Formula & Space group & Case & Theory & Remark & Result & expt. \\
\hline
LiPtH & P4/mmm & - & optB88-vdW & - & c-axis resistivity–mean free path product 15.87 10⁻¹⁶ Ω m² & - \\
Zn$_2$Ge$_2$Bi$_3$As & C2 & with the lattice vectors of Zn$_2$Sn$_2$Bi$_3$As & r2SCAN meta-GGA & - & minimum optical phonon frequency ω$_{min}$ at the Γ point (imaginary modes negative) 43.97 1/cm & - \\
Hf$_4$N$_4$AtBr$_3$ & Fmm2 & - & PET-MAD-S 1.6+D3(BJ) (machine-learned potential) & - & E$_f$ -1.93 eV per atom & - \\
SrCaO$_2$ & P4/mmm & - & DD-r2SCANH & - & calculated band gap 6.30 eV & - \\
ScRuPtSn & I$\bar{4}$m2 & - & r2SCAN+rVV10 & - & volume 16.7 A^3/atom & - \\
TiW2CN2 & P3m1 & - & DFT (PBEsol) & - & DOS near E$_F$ (about ±0.2 eV) 0.371 states/eV per atom & - \\
CdTl$_2$Cl$_2$ & I4/mmm & - & DFT (PBEsol) & - & E$_f$ -0.54 eV per atom & - \\
PbMoF$_6$ & R$\bar{3}$m & with the lattice vectors of BaMoF$_6$ & DFT (PBEsol) & without LO-TO splitting & highest Γ-point phonon frequency 570 1/cm & - \\
Ir7In & Fm-3m & - & PET-OMat-S (machine-learned potential) & - & volume 15.1 A^3/atom & - \\
AgPdSn2 & P4/mmm & - & HSE06 hybrid DFT & - & C$_{44}$ -21.91 GPa & - \\
Sc$_4$HfRu & P4/mmm & - & HSE06 hybrid DFT & - & volume 22.1 A^3/atom & - \\
TiW$_2$ & Fd$\bar{3}$m & - & HSE06 hybrid DFT & - & DOS near E$_F$ (about ±0.2 eV) 0.289 states/eV per atom & - \\
inverse perovskite Ca$_3$SnO & - & uniaxial strain ε = -1.5% along [111] & r2SCAN meta-GGA & - & volume 22.1 A^3/atom & unstrained Ca3SnO (Pm-3m): volume = 22.59 Å³/atom (diffraction) \\
HfZrS$_2$Te$_2$ & Cm & - & HISS & - & calculated band gap 0.55 eV & - \\
Ca$_2$Pt$_3$Sb & R$\bar{3}$m & - & r2SCAN meta-GGA & - & calculated density 10.95 g/cc; nearest-neighbor distance averaged over all atoms 2.873 Å; a-axis lattice constant 5.630 Å; lattice parameter c 13.05 Å; average of the 12 shortest interatomic distances from the Pt site 3.003 Å & - \\
Sc$_3$TiBi$_2$P$_2$ & P3m1 & - & DFT (PBEsol) & - & DOS near E$_F$ (about ±0.2 eV) 0.775 states/eV per atom; arithmetic mean of the Voigt and Reuss shear moduli 31.01 GPa; E$_{VRH}$ 83.23 GPa; C$_{11}$ 107.7 GPa; C$_{12}$ 80.25 GPa; C$_{13}$ 69.76 GPa & - \\